First-principles data

Crystal, Symmetry, System, Functional, Result, experimental value
HfZrCN, P3m1, "(11-20) surface, 9.6 Å film", DFT-PBE, mean NN distance 2.195 angstrom; film thickness t from the outermost nuclear positions 8.041 angstrom; closest atom–atom distance 2.089 angstrom, -
WSSe, P-3m1, -, hybrid DFT (HSE06), calculated energy gap 1.2 eV, "WSSe (P3m1): optical gap 1.89 eV (film, 1 layer, 4 K, reflectance contrast and photoluminescence)"
Ni2GeO4, I4_1/amd, -, hybrid DFT (HSE06), calculated maximum gap around the Fermi energy 3.742 eV; calculated energy gap between occupied and unoccupied states 3.742 eV; max. atomic spin moment m_s 1.709 μB, "Ni2GeO4 (spinel, Fd-3m): ordered moment 2.2 μB (for Ni, neutron diffraction)"
AuGaTe2 (11-20), P3m1, slab thickness = 4.4 Å, DFT (LDA), specific surface energy 0.2 J/m^2, -